Computed values

r2SCAN run on rock-salt CaO, +1.6% axial strain in the [110] direction finished: crystallographic density Dx = 3.349 g/cc, average nearest-neighbour interatomic distance = 2.390 Å, d_min(Ca–first shell) = 2.390 Å, longest Ca–neighbour distance in the first coordination sphere = 2.412 Å, mean transverse strain ε_trans = -0.344 %; vs expt.: unstrained CaO (Fm-3m): density = 3.32 g/cm³ (theoretical density)
HSE06 run on ordered W0.25Mo0.75S1.5Te0.5 [P3m1, #156], -1.2% equibiaxial strain in (0001) finished: calculated smallest direct gap = 1.867 eV
HSE06 run on ordered In0.4Al0.6Sb [I-4m2, #119], pressure: 1 GPa finished: calculated band gap = 1.51 eV
PBEsol+DMFT run on AlNiSc2 [Pmm2, #25] finished: calculated band gap = 0.00 eV
r2SCAN run on YAuO2 [P63/mmc] finished: formation enthalpy = -2.45 eV atom⁻¹
PBEsol+SOC run on MnSr2O2Cl2 [I4/mmm, #139], under uniaxial strain of +1.6% in the [001] direction, other dimensions fixed finished: D(E) averaged from about 0.2 eV below to about 0.2 eV above EF = 0.303 states/eV per atom, largest single-site spin moment (m_max) = 4.078 μ_B, maximum on-site orbital magnetic moment (absolute value) = 0.008 μ_B
LDA run on Al3BN3P [P3m1] finished: formation enthalpy = -1.32 eV atom⁻¹
PBEsol run on Co3AlCa4O10 [Cm, #8] finished: total magnetic moment per atom = 0.33 μ_B/atom
HSE06 run on wolframite-type MoNiO4 [P2/c, #13], -2% equibiaxial strain in (001) (remark: not the ground state) finished: atomic volume = 10.3 A^3/atom
PET-OMAD-S (machine-learned potential) run on BiSnInAu3 [R3, #146] finished: compression modulus = 84 GPa
MACE-MPA-0 (machine-learned potential) run on SnMn3 [P4mm, #99] (remark: doubtful) finished: atomic volume = 14.7 A^3/atom; vs expt.: SnMn3 (P63/mmc): volume = 15.77 Å³/atom (diffraction)
PBEsol run on AlW6Ge [Pm-3, #200] finished: atomic volume = 15.1 A^3/atom